DFT results

Q: What does PBEsol give for orthorhombic barium silicide (BaSi) in Cmcm?
A: The volume is 30 Å³/atom.
In the lab, BaSi (Cmcm) shows a volume of 30.97 Å³/atom (diffraction).

Q: What does PET-OMat-S (machine-learned potential) give for cubic AlN in F-43m (uniaxially strained by +1.5% along [111])?
A: The volume is 11 Å³/atom.
In the lab, unstrained AlN (P63mc) shows a volume of 10.43 Å³/atom (diffraction).

Task: estimate the WC result for rhombohedral Tl3AsSe3 in R3m.
Answer: volume 28 Å³/atom
Experiment gives it a volume of 28.50 Å³/atom (diffraction).

Q: What does SevenNet-0 (machine-learned potential) give for orthorhombic NaZnHBr2 in Pmmm?
A: The volume is 20 Å³/atom.

Q: What does PBEsol give for tetragonal Cs2GeBrI5 in I4mm?
A: The volume is 40 Å³/atom.

Q: What does rVV10 give for orthorhombic aluminum niobium zirconium hydride (AlNbZr2H6) in Amm2 (under an applied pressure of 1.5 GPa)?
A: The volume is 10 Å³/atom.

Task: estimate the PBEsol result for tetragonal indium scandium aluminum oxide (In2ScAlO6) in P4/mmm.
Answer: volume 11 Å³/atom

Q: What does PBEsol give for hexagonal Ba-Pt-Pb compound BaPtPb in P-6m2?
A: The volume is 29 Å³/atom.

Task: estimate the CHGNet 0.3.0 (machine-learned potential) result for rhombohedral scandium gallium oxide (ScGaO3) in R3c (under an applied pressure of 7.5 GPa).
Answer: volume 10 Å³/atom

Task: estimate the SevenNet-0+D3(BJ) (machine-learned potential) result for monoclinic ordered Hf0.25Zr0.5Ti0.25O2 in P2 (P2 configuration, 25% heteroatomic pairs).
Answer: volume 14 Å³/atom

Task: estimate the PET-MAD-S 1.6 (machine-learned potential) result for monoclinic ordered Ge0.25Si0.75C in Cm (+2% biaxial strain parallel to (001)).
Answer: volume 12 Å³/atom

Task: estimate the PET-OMat-S+D3(BJ) (machine-learned potential) result for monoclinic ordered Cd0.25Hg0.25Zn0.5S in Cm.
Answer: volume 22 Å³/atom

Q: What does PBEsol give for Th2Cu in I4/mcm?
A: The volume is 24 Å³/atom.
As measured, Th2Cu (I4/mcm) has a volume of 26.00 Å³/atom (diffraction).

Task: estimate the PBEsol result for K2MnS2 in Ibam (+0.8% uniaxial strain along [100]).
Answer: volume 26 Å³/atom
In the lab, unstrained K2MnS2 (Ibam) shows a volume of 27.06 Å³/atom (diffraction).

Q: What does r2SCAN+rVV10 give for orthorhombic molybdenum tungsten oxide (MoW2O9) in Cmmm (uniaxially strained by -1.5% along [001])?
A: The volume is 15 Å³/atom.

Task: estimate the PBEsol result for monoclinic tin platinum telluride (SnPtTe4) in P2/m (uniaxially strained by +2.4% along [010]).
Answer: volume 27 Å³/atom

Task: estimate the PBEsol result for CsRbSnF6 in P3m1.
Answer: volume 18 Å³/atom

Q: What does PBEsol give for tetragonal ordered CdTe0.5S0.5 in P-4m2?
A: The volume is 29 Å³/atom.

Q: What does PBE+D3(BJ) give for Ga3B3N5As in P3m1 (-0.8% biaxial strain in the (0001) plane)?
A: The volume is 10 Å³/atom.

Q: What does PBE+U give for monoclinic strontium nickel oxide (Sr3Ni10O17) in C2/m?
A: The volume is 12 Å³/atom.

Task: estimate the r2SCAN result for CaCdGeP2 in P63mc.
Answer: volume 23 Å³/atom

Q: What does PBEsol give for orthorhombic tungsten molybdenum silicide (W2MoSi6) in C222 (-0.5% biaxial strain parallel to (010))?
A: The volume is 13 Å³/atom.

Task: estimate the PBEsol result for monoclinic titanium iridium cobalt silicide (TiIrCo2Si4) in Pm (under an applied pressure of 12 GPa).
Answer: volume 12 Å³/atom

Q: What does PBEsol give for monoclinic ordered Sn0.3125Ge0.3125Si0.375 in Cm (+1.5% biaxial strain parallel to (001))?
A: The volume is 25 Å³/atom.